| formula | space group | case | functional | result | expt. |
|---|---|---|---|---|---|
| AgIn | P-6m2 | +2.25% uniaxial strain along [11-20], other dimensions held | GGA-PBE | ⟨d_NN⟩ 3.006 Å; minimum first-shell coordination distance d_min of Ag 3.006 Å; d_max from Ag to its first coordination shell 3.321 Å | - |
| monoclinic H₄FeO₂Cl₂ | C2/m | - | GGA-PBEsol | cell length a 7.497 Å; length of lattice vector b 8.389 Å; unit-cell parameter c 3.454 Å; D_calc 2.527 g/cc; ⟨d_NN⟩ 1.360 Å; β angle of the conventional unit cell 99.96 deg | a = 7.352, b = 8.561, c = 3.637 Å (298 K, X-ray powder diffraction, on the paper's own axes), density 2.39 g/cm³ (monoclinic, 298 K) |
| tetragonal Na₂BaNBr | P4/mmm | +2% biaxial strain in the (110) plane | MACE-MPA-0 (machine-learned potential) | cell volume per atom 27.3 Å^3/atom | - |
| orthorhombic ordered Hg₀.₅Zn₀.₅Te₀.₂₅Se₀.₇₅ | Fmm2 | - | Stillinger-Weber (force field) | cell volume per atom 26.7 Å^3/atom | - |
| hexagonal AgZn₃ | P6̄m2 | +2.4% biaxial strain in the (0001) plane | PBE+D4 | average in-plane stress (tensile positive) 3.574 GPa | - |
| cubic Pt₇Ag | Fm3̄m | - | GGA-PBEsol | min. optical phonon freq. at Γ (imag. as negative) 90.36 cm⁻¹ | - |
| orthorhombic diniobium pentoxide (Nb₂O₅) | Cmmm | +2.4% uniaxial strain along [100] | GGA-PBE | d_max from Nb to its first coordination shell 2.216 Å; mean strain normal to the load axis -0.712 % | - |
| γ′-GaNi₃ | - | - | GGA-PBE | electronic DOS in a window of about ±0.2 eV centered on the Fermi energy 0.901 states/eV per atom; mean magnitude of the group velocity on the Fermi surface 2.389 10⁵ m/s; electron spin polarization in an energy window around E_F -40.24 %; maximum site-projected spin moment 0.266 μ_B | - |
| rhombohedral scandium orthoaluminate (ScAlO₃) | R3c | - | GGA-PBE | direction-averaged hole mass m_h (harmonic mean) 1.095 m_0 | - |
| hexagonal Sr₃Ir₂NiO₉ | P6₃/mmc | - | PBE+U | maximum site-projected spin moment 1.790 μ_B | - |
| rhombohedral HfTi₃C₃N | R3m | -1.5% biaxial strain in the (0001) plane | GGA-PBEsol | cell length a 3.044 Å; unit-cell parameter c 30.26 Å; D_calc 7.636 g/cc; ⟨d_NN⟩ 2.144 Å; minimum first-shell coordination distance d_min of Hf 2.195 Å; d_max from Hf to its first coordination shell 2.225 Å | - |
| trigonal NbWSe₄ | P3̄m1 | -1.6% biaxial strain in the (0001) plane | rev-vdW-DF2 | cell volume per atom 20.7 Å^3/atom | - |
| double perovskite Ba₂ZnMoO₆ | - | - | revPBE | theoretical direct gap E_g,dir 2.340 eV | - |
| L12 Ni3Pt | Pm-3m | - | CHGNet 0.3.0 (machine-learned potential) | cell volume per atom 12.1 Å^3/atom | - |
| monoclinic NaHZr₂O₅ | Cm | on the lattice of NaHTi2O5 | HSEsol | theoretical direct gap E_g,dir 3.699 eV | - |
| wurtzite indium monoarsenide | - | - | PBE+D3(BJ) | bulk modulus B_0 54 GPa | InAs (F-43m): bulk modulus 58 GPa (300 K) |